First-principles data

Ni₅V₂O₁₂ in P1̄, #2 | HSE06 hybrid DFT | calculated VBM–CBM gap 2.26 eV
La4Ti3O9S3 in P4/nmm | r2SCANh | calculated VBM–CBM gap 1.72 eV
caesium antimonide in Pm3̄m, #221 | HSE06 hybrid DFT | calculated VBM–CBM gap 0.00 eV; vs lab value: Cs3Sb (cubic): band gap 1.6 eV
NaBeP in P6₃/mmc, #194 | DD-RSH-CAM | calculated VBM–CBM gap 2.56 eV
CsLiF2 in I-42d | HSE06 hybrid DFT | calculated VBM–CBM gap 8.74 eV
Ti6Mn7H2 in C2/m | r2SCAN meta-GGA | calculated VBM–CBM gap 0.00 eV
BiAs₂Te₃I₃ in R3, #146 | G0W0 with spin-orbit coupling | calculated VBM–CBM gap 0.98 eV
Na2FeGeS4 in I-4 | HSE06 hybrid DFT | calculated VBM–CBM gap 2.80 eV
C3Sb in P-3m1 | r2SCAN+rVV10 | calculated VBM–CBM gap 0.00 eV
KTlNi₂Cl₆ in Fm3̄m, #225 | HSE06 hybrid DFT | calculated VBM–CBM gap 3.17 eV
Li₂LaSb₂ in P3̄m1, #164, spin polarisation off | r2SCAN meta-GGA | calculated VBM–CBM gap 0.00 eV
manganese monoxide in I4̄m2, #119 | HSE06 hybrid DFT | calculated VBM–CBM gap 1.94 eV; vs lab value: MnO (Fm-3m): band gap 4.1 eV (powder, O K-edge x-ray emission and absorption)
(POCl₃)₂(Cl₂) in P1̄, #2 | r2SCAN+D4 | calculated VBM–CBM gap 3.63 eV
tetragonal AGS | DD-r2SCANH with spin-orbit coupling | calculated VBM–CBM gap 2.65 eV; vs lab value: band gap 2.62 eV (298 K)
Cu2CdCl4 in P-42m | HSE06 hybrid DFT | calculated VBM–CBM gap 2.51 eV
Cs₂CuPaSe₄ in Fddd, #70 | HSE06 hybrid DFT | calculated VBM–CBM gap 2.06 eV